| crystal | symmetry | case | theory | result | measured |
|---|---|---|---|---|---|
| Sr4Ca3Co4Sn(PO4)8 | P1 | element: Co | PBEsol+U+V (U and V by linear response) | maximum local magnetic moment (PBEsol+U+V) 2.60 Bohr magnetons | - |
| Sc2Zr2Co2In5 | P2/m, no. 10 | - | r2SCAN | G 49 GPa; modulus of elasticity in tension 123 GPa | - |
| Hg4Se3S | P-4m2 | - | r2SCAN+rVV10 | magnetic moment per atom 0.00 μB per atom | - |
| BiCdO2Br | I4mm | - | HSE06 | calculated bandgap energy 2.64 eV | BiCdO2Br (alloy, I4/mmm): band gap 2.76 eV (nanostructure, diffuse reflectance) |